First-principles data

| crystal | space group | experiment | functional | volume [Å³/atom] |
|---|---|---|---|---|
| monoclinic Y2Si3 | C2/m | - | r²SCAN | 19.9 |
| orthorhombic NiBaO2 | Cmcm | volume 15.66 Å³/atom (diffraction) | PET-MAD-S 1.6 (machine-learned potential) | 15.6 |